DFT results

formula	symmetry	case	theory	remark	result	lab value
Mo2O4(P2O7)	No. 62	-	HSE06	-	theoretical band gap 4.22 eV	-
Hf2V3Co	No. 166	(01-12) surface, nonmagnetic calculation	r2SCAN	-	surface formation energy 2.73 J m⁻²	-
TbCd2Sn	No. 123	-	r2SCAN+rVV10	-	mean atomic volume 23.3 A^3/atom	-
Ba7BiTi20O36	No. 1	-	r2SCAN+U	the magnetic order is undecided	largest local moment 0.69 μ_B; saturation magnetisation μ_0M_s 0.01 T	-
ScGa2	No. 65	(010) surface	RPBE	-	ΔE_H (RPBE) -0.03 eV; DFT-RPBE OH adsorption energy -0.95 eV; RPBE adsorption energy difference ΔE_H − ΔE_OH 0.92 eV	-
Sr2SiS4	No. 11	(10-1) surface	HSE06, as a correction to r2SCAN	about 0.7 eV more on a face of like energy	IP_HSE06 5.06 eV; EA (HSE06) 1.09 eV	-
Sc3Pt4Al7	No. 12	-	r2SCAN	-	formation energy per atom -1.03 eV per atom	-
Ca4ZrN4	No. 2	-	HSE06	-	formation energy per atom -1.14 eV per atom	-
Ba2Ni2Rh	No. 164	(0001) surface, slab: large	RPBE	-	ΔE_H (RPBE) -0.43 eV; ΔE_S (RPBE) -2.512 eV; RPBE adsorption energy difference E_ads(H) − E_ads(S) 2.08 eV	-
HoFe4P2	No. 136	-	r2SCAN	-	shear modulus μ 64 GPa; E-modulus 168 GPa	-
Lu24Cu23ScO72	P-1	-	r2SCAN+U	-	formation energy per atom -2.31 eV per atom	-
iron orthosilicate	No. 160	-	r2SCAN	-	mean atomic volume 9.8 A^3/atom	Fe2SiO4 (Pnma): volume = 10.96 Å³/atom (296 K, diffraction)
Ca5Pd6Ge6	Im-3m	-	r2SCAN	-	density 6.26 g/cm³; ΔE vs. competing phases -23 meV/atom; cohesive energy per atom 4.25 eV per atom; density of states at the Fermi level 0.30 per eV per atom	-
Rb2Ga2Sb2O7	No. 164	-	HSE06	-	theoretical band gap 4.56 eV	-
Pt15WSe16	No. 42	-	r2SCAN	-	incompressibility 103 GPa	-
AgAsO3	No. 148	-	r2SCAN	-	incompressibility 128 GPa	-